DFT results

LDA predicts that h-BN-like AlN with 41.7% Sc substitution on the cation sublattice, layers constrained to be planar (film constrained in plane to the (0001) net of the wurtzite phase, equibiaxial strain +2%, alloy modeled by one Al₂₈Sc₂₀N₄₈ SQS) (remark: not checked against measurements) has an a-axis lattice constant of 3.368 Å and a c lattice parameter of 4.324 Å. r²SCAN gives C2 Ni1 Sc1 in #129 a cell parameter a of 3.347 Å and a unit-cell parameter c of 7.253 Å. LDA predicts that Mg/Ge co-substituted wurtzite GaN with cation-site fractions of 8.33% Mg and 8.33% Ge (no applied stress, one SQS realization with cell contents Ga₄₀Mg₄Ge₄N₄₈) (remark: not checked against measurements) has an a-axis lattice constant of 3.163 Å and a c lattice parameter of 5.150 Å. r²SCAN gives B4 Ta3 in #71 (lattice parameters a < b < c) a cell parameter a of 3.133 Å, a unit-cell parameter b of 3.285 Å and a unit-cell parameter c of 14.004 Å. When B4 Ta3 (Immm) is measured, a = 3.133 Å (on the paper's own axes). LDA gives polar orthorhombic (Pca21) HfO₂ with Ti on 18.8% of the cation sites (no applied stress, one SQS realization with cell contents Hf₂₆Ti₆O₆₄) (remark: not checked against measurements) an a-axis lattice constant of 5.145 Å, a b-axis lattice parameter of 4.917 Å and a c lattice parameter of 4.952 Å. r2SCAN+rVV10 predicts that sphalerite-structure AlN:(Ca,Hf) with 12.5 at.% Ca and 12.5 at.% Hf relative to all cations (no applied stress, one SQS realization with cell contents Al₃₆Ca₆Hf₆N₄₈) (remark: not checked against measurements) has an a-axis lattice constant of 4.540 Å. r2SCAN+rVV10 gives perovskite CaTiO₃ with 7 Ti replaced by Hf in a supercell of 8 formula units (single SQS, zero stress, space group P-1, pseudocubic axes a ≤ b ≤ c) (remark: not checked against measurements) an a-axis lattice constant of 3.951 Å, a unit cell parameter b of 3.960 Å, a unit cell parameter c of 3.961 Å, a V/f.u. of 61.95 Å3, an average cation–anion–cation bond angle between linked octahedra of 147.0 deg and a greatest deviation of any interaxial angle from 90° of 1.8 deg. r²SCAN gives H1 Pd3 Tl1 in #221 a cell parameter a of 4.092 Å. When H1 Pd3 Tl1 (Pm-3m) is measured, a = 4.063 Å (X-ray and neutron powder diffraction). LDA predicts that sphalerite-structure GaN:(Mg,Ti) with 8.33 at.% Mg and 8.33 at.% Ti relative to all cations (no applied stress, one SQS realization with cell contents Ga₄₀Mg₄Ti₄N₄₈) (remark: not checked against measurements) has an a-axis lattice constant of 4.480 Å. r2SCAN+rVV10 predicts that a rutile cell of 8 TiO₂ formula units in which tin replaces 1 of the titanium atoms (epitaxial (110) film fully strained on a RuO₂ substrate, C2/m phase, parent rutile axes a ≤ b) (remark: not checked against measurements) has an a-axis lattice constant of 4.516 Å, a unit cell parameter b of 4.516 Å, a unit cell parameter c of 3.106 Å, a V/f.u. of 31.67 Å3 and a greatest deviation of any interaxial angle from 90° of 1.1 deg. GGA-PBEsol predicts that layered hexagonal (held flat) GaN with Mg on 16.7% of the cation sites and Hf on 16.7% of the cation sites (stress-free, one quasi-random Ga32Mg8Hf8N48 cell) (remark: not checked against measurements) has an a-axis lattice constant of 3.434 Å and a c lattice parameter of 4.575 Å. r2SCAN+rVV10 predicts that a perovskite superlattice with SrTiO₃ and SrSnO₃ layered parallel to the (001) plane (1:1 cation-layer sequence, relaxed to zero stress, P1, apc ≤ bpc) (remark: not checked against measurements; its symmetry isn't settled) has an a-axis lattice constant of 3.951 Å, a unit cell parameter b of 3.956 Å, a unit cell parameter c of 3.995 Å, a V/f.u. of 62.45 Å3, an average cation–anion–cation bond angle between linked octahedra of 166.3 deg and a greatest deviation of any interaxial angle from 90° of 0.2 deg. r²SCAN predicts that layered hexagonal AlN co-doped with 12.5 cat% Mg and 12.5 cat% Sn, held flat (no applied stress, one SQS realization with cell contents Al₃₆Mg₆Sn₆N₄₈) (remark: not checked against measurements) has an a-axis lattice constant of 3.370 Å and a c lattice parameter of 4.298 Å. r2SCAN+rVV10 predicts that Ca-doped anatase TiO₂ with 2 Ca substituting for Ti and 2 oxygen vacancies per 8 formula units (energetically most favorable arrangement found, stress-free (P-1), referred to the ideal anatase cell with a ≤ b) (remark: not checked against measurements; the anatase cell is probably only metastable; the anatase cell is partly reconstructed) has an a-axis lattice constant of 3.615 Å, a unit cell parameter b of 3.978 Å, a unit cell parameter c of 10.607 Å, a V/f.u. of 38.07 Å3 and a greatest deviation of any interaxial angle from 90° of 2.1 deg. GGA-PBEsol gives layered hexagonal ZnO co-doped with 8.33 cat% Li and 8.33 cat% Ga, held flat (no applied stress, one SQS realization with cell contents Zn₄₀Li₄Ga₄O₄₈) (remark: not checked against measurements) an a-axis lattice constant of 3.401 Å and a c lattice parameter of 4.450 Å. GGA-PBEsol gives h-BN-like ZnO with 50% Be substitution on the cation sublattice, layers constrained to be planar (no applied stress, one SQS realization with cell contents Zn₂₄Be₂₄O₄₈) (remark: not checked against measurements) an a-axis lattice constant of 3.026 Å and a c lattice parameter of 4.810 Å. r²SCAN predicts that wurtzite AlN with substitutional Ca on 18.8% of cations, charge-compensated by N vacancies on 6.25% of the N sublattice (no applied stress, one SQS realization with cell contents Al₃₉Ca₉N₄₅) (remark: not checked against measurements) has an a-axis lattice constant of 3.240 Å and a c lattice parameter of 5.000 Å. RPBE predicts that rock-salt ZrC in Fm-3m has a cell parameter a of 4.733 Å. In experiments on it, a = 4.696 Å (cubic, 298 K). LDA predicts that a periodic (110) heterostructure of alternating B1-phase MgO and BeO layers (alternating 2 and 1 cation layers, zero stress, space group P21/m, pseudocubic axes with a ≤ b) (remark: not checked against measurements) has an a-axis lattice constant of 4.064 Å, a unit cell parameter b of 4.064 Å, a unit cell parameter c of 4.256 Å, a V/f.u. of 17.53 Å3 and a greatest deviation of any interaxial angle from 90° of 2.3 deg. LDA gives wurtzite-type ZnO with magnesium substituted on 41.7% of the cation sites (no applied stress, one SQS realization with cell contents Zn₂₈Mg₂₀O₄₈) (remark: not checked against measurements) an a-axis lattice constant of 3.210 Å and a c lattice parameter of 5.105 Å. r2SCAN+rVV10 gives rutile TiO2 with 2 Sc for Ti and 1 O vacancy in 8 formula units (lowest arrangement found, stress-free, space group Imm2, the ideal rutile cell's axes a ≤ b) (remark: not checked against measurements) an a-axis lattice constant of 4.640 Å, a unit cell parameter b of 4.640 Å, a unit cell parameter c of 3.057 Å, a V/f.u. of 32.84 Å3 and a greatest deviation of any interaxial angle from 90° of 3.5 deg. r2SCAN+rVV10 gives Lu-substituted Ga₀.₇₅Sc₀.₂₅N in the zinc blende structure, with a Lu cation site fraction of 12.5% (no applied stress, one SQS realization with cell contents Ga₃₀Sc₁₂Lu₆N₄₈) (remark: not checked against measurements) an a-axis lattice constant of 4.658 Å. GGA-PBEsol gives La3Ga in Pm-3m (remark: the lattice has imaginary phonons at 295 K in one or more functionals) a cell parameter a of 4.837 Å. GGA-PBEsol gives B1-phase GaN with Er occupying 16.7% of cation sites (no applied stress, one SQS realization with cell contents Ga₄₀Er₈N₄₈) (remark: not checked against measurements) an a-axis lattice constant of 4.404 Å.